Compound	Space group	Case	Method	Result	measured
hexagonal BN (boron nitride)	P-6m2	-	HSE06	volume 12 Å³/atom	BN (F-43m): volume 5.91 Å³/atom (diffraction)
tetragonal Y2Pd2Pb	P4/mbm	wavelength: 633, thickness: 10	PBE, for the best-conducting or the mean polarisation	energy of the lowest plasmon for the best-conducting or the mean polarisation 12.28 eV	-
hexagonal NbNi4Ga4	P63/mmc	-	a learned potential, quasi-harmonic to first order, on a structure that the potential relaxed and DFT didn't	thermal expansion along c at 300 K by a learned potential 8.4 10⁻⁶/K	-
orthorhombic ordered ZrNI0.5Cl0.5	Pmm2	-	HSE06 with spin-orbit coupling	excess of the least direct gap over the band gap by HSE06 with spin-orbit coupling 0.00 eV; narrowing of HSE06's band gap by spin-orbit coupling 0.11 eV	-
BAsO3	P213	-	r2SCAN	volume 22 Å³/atom	-
hexagonal BaPdAs	P63/mmc	-	phonons alone in PBEsol, at 300 K	mean free path of electrons at 300 K 4.3 nm	-
P5S	Pm	-	r2SCAN	energy of formation 0.0 eV/atom	-
orthorhombic Ni2NbBO6	Pnma	-	HSE06	calculated least direct gap 4.39 eV	-
Ba4Sb2O	I4mm	-	r2SCAN	mean electron mass 0.27 m_e	-
monoclinic NaLaGeSe4	P21	-	r2SCAN	density 4.44 g/cm³; cohesive energy 4.02 eV/atom	-
tetragonal LiBeSi	P4/nmm	-	PBE	volume 14 Å³/atom	-
orthorhombic Rh2IrSn3	Amm2	-	PBEsol	phonon-limited resistivity at 300 K along the best direction 2.13 μΩ cm; ratio of the highest to the lowest resistivity by direction 24.56; resistivity at 300 K of a square wire 8 nm wide 4.6 μΩ cm	-